First-principles data

When HfCoGa5 (No. 123) is calculated with PW91, the N(E) within ~0.2 eV of EF is 0.383 states/eV per atom.
We ran GGA-PBE on CoAl (P-6m2) and found that its N(E) within ~0.2 eV of EF is 0.599 states/eV per atom, its mean Fermi speed is 4.585 10⁵ m/s, its spin polarisation near the Fermi level is -29.53 % and its max. atomic spin moment ms is 0.822 Bohr magnetons.
We ran r2SCAN+rVV10 on SnVMoSe6 (No. 156) (remark: doubtful) and found that its N(E) within ~0.2 eV of EF is 0.354 states/eV per atom and its spin polarisation near the Fermi level is 53.29 %.
When TaWRu3Co3 (No. 99) (+1.5% biaxial strain in the (001) plane, other dimensions held) is calculated with PBEsol+SOC, the N(E) within ~0.2 eV of EF is 0.951 states/eV per atom.
When 1T-PdTe2 (at 8 GPa) is calculated with TPSS, the N(E) within ~0.2 eV of EF is 0.448 states/eV per atom and the mean Fermi speed is 7.176 10⁵ m/s.
We ran vdW-DF-cx on δ-WN (No. 187) and found that its N(E) within ~0.2 eV of EF is 0.501 states/eV per atom, its mean Fermi speed is 7.220 10⁵ m/s and its ΔE relative to the NiAs-type structure is 104.3 meV atom⁻¹.
We ran GGA-PBEsol on Ti4C3N (No. 221) (on the lattice of Hf4C3N) and found that its N(E) within ~0.2 eV of EF is 0.277 states/eV per atom.
When Cu6SnGe (Pmm2) is calculated with r²SCAN, the N(E) within ~0.2 eV of EF is 0.244 states/eV per atom.
When ordered Hf0.75Zr0.25N (No. 65) is calculated with GGA-PBE, the N(E) within ~0.2 eV of EF is 0.309 states/eV per atom.
We ran r²SCAN on Ge3C (No. 12) and found that its N(E) within ~0.2 eV of EF is 0.298 states/eV per atom.
When NbMo3C2N2 (P3m1) is calculated with LDA, the N(E) within ~0.2 eV of EF is 0.280 states/eV per atom.
When W2PtSi3 (Cm) is calculated with WC, the N(E) within ~0.2 eV of EF is 0.462 states/eV per atom.
We ran LDA on MoNi2Sn (No. 225) and found that its N(E) within ~0.2 eV of EF is 1.343 states/eV per atom, its mean Fermi speed is 2.197 10⁵ m/s, its spin polarisation near the Fermi level is 16.55 % and its max. atomic spin moment ms is 0.347 Bohr magnetons.
When CaCu5 (No. 191) (on the lattice of CaZn5) is calculated with GGA-PBEsol, the N(E) within ~0.2 eV of EF is 0.432 states/eV per atom.
We ran LDA on WSi2 (No. 225) and found that its N(E) within ~0.2 eV of EF is 0.708 states/eV per atom and its total-energy difference E − E_P6222 is 839.3 meV atom⁻¹.
We ran vdW-DF-cx on Zr2Ti2NbN5 (No. 71) and found that its N(E) within ~0.2 eV of EF is 0.406 states/eV per atom.
When In2Sn5 (No. 12) (+2% uniaxial strain along [100]) is calculated with GGA-PBE, the N(E) within ~0.2 eV of EF is 0.510 states/eV per atom.
We ran PBEsol+SOC on Ti3HfCP3 (No. 160) and found that its N(E) within ~0.2 eV of EF is 0.482 states/eV per atom.
When nickeline (NiAs) (No. 194) is calculated with LDA, the N(E) within ~0.2 eV of EF is 0.545 states/eV per atom and the mean Fermi speed is 5.570 10⁵ m/s.
When AuZn (No. 194) is calculated with GGA-PBE, the N(E) within ~0.2 eV of EF is 0.260 states/eV per atom and the mean Fermi speed is 10.53 10⁵ m/s.
We ran LDA (VWN) on rock-salt CrN (Fm-3m) (remark: not the ground state) and found that its N(E) within ~0.2 eV of EF is 0.962 states/eV per atom, its mean Fermi speed is 3.012 10⁵ m/s, its spin polarisation near the Fermi level is 29.40 % and its max. atomic spin moment ms is 1.398 Bohr magnetons. Experimentally, CrN (Fm-3m) has an ordered moment of 2.4 μB (for Cr, in the orthorhombic phase below the Néel point, by neutron diffraction).
We ran SCAN on HfTaNb2N4 (No. 10) and found that its N(E) within ~0.2 eV of EF is 0.372 states/eV per atom.
When MoAl2 (No. 139) is calculated with LDA (VWN)+SOC, the N(E) within ~0.2 eV of EF is 0.902 states/eV per atom and the mean Fermi speed is 3.027 10⁵ m/s.
We ran GGA-PBE on CoVO4 (No. 65) and found that its N(E) within ~0.2 eV of EF is 0.477 states/eV per atom.
We ran LDA on bcc Pt and found that its N(E) within ~0.2 eV of EF is 0.959 states/eV per atom and its mean Fermi speed is 6.826 10⁵ m/s.
We ran PBE+rVV10L on K2NiF4-type La2NiO4 (at 2 GPa) and found that its N(E) within ~0.2 eV of EF is 0.398 states/eV per atom, its spin polarisation near the Fermi level is -73.35 % and its max. atomic spin moment ms is 0.894 Bohr magnetons. In experiments on La2NiO4 (phase not stated) at ambient pressure, the ordered moment is 1.68 μB (for Ni, neutron diffraction).
We ran GGA-PBEsol on WP (No. 109) and found that its N(E) within ~0.2 eV of EF is 0.547 states/eV per atom and its mean Fermi speed is 4.658 10⁵ m/s.
When Sc2Ta2Al3 (No. 191) (+1% biaxial strain in the (0001) plane) is calculated with GGA-PBEsol, the N(E) within ~0.2 eV of EF is 0.589 states/eV per atom, the energy relative to the unstrained structure is 2.880 meV atom⁻¹ and the half-trace of the in-plane stress tensor (compression negative) is 2.731 GPa.
When MoCo2 (No. 227) (on the lattice of NbCo2) is calculated with LDA (VWN), the N(E) within ~0.2 eV of EF is 1.773 states/eV per atom, the spin polarisation near the Fermi level is -18.55 % and the max. atomic spin moment ms is 0.548 Bohr magnetons.
We ran GGA-PBEsol on Nb2CuAl (No. 47) (-0.5% biaxial strain in the (001) plane) and found that its N(E) within ~0.2 eV of EF is 0.651 states/eV per atom, its energy relative to the unstrained structure is 0.590 meV atom⁻¹ and its half-trace of the in-plane stress tensor (compression negative) is -1.224 GPa.
When half-Heusler MnPtSn (No. 216) (+2% biaxial strain in the (111) plane) is calculated with GGA-PBE, the N(E) within ~0.2 eV of EF is 0.615 states/eV per atom, the mean Fermi speed is 5.128 10⁵ m/s, the spin polarisation near the Fermi level is -21.29 % and the max. atomic spin moment ms is 3.683 Bohr magnetons. Experiment gives unstrained MnPtSn (cubic half-Heusler, F-43m) an ordered moment of 3.52 μB (for Mn, 2 K, powder neutron diffraction).
We ran optB88-vdW on Ni4SiGe3 (Pm) (+1.6% biaxial strain in the (010) plane) and found that its N(E) within ~0.2 eV of EF is 0.344 states/eV per atom.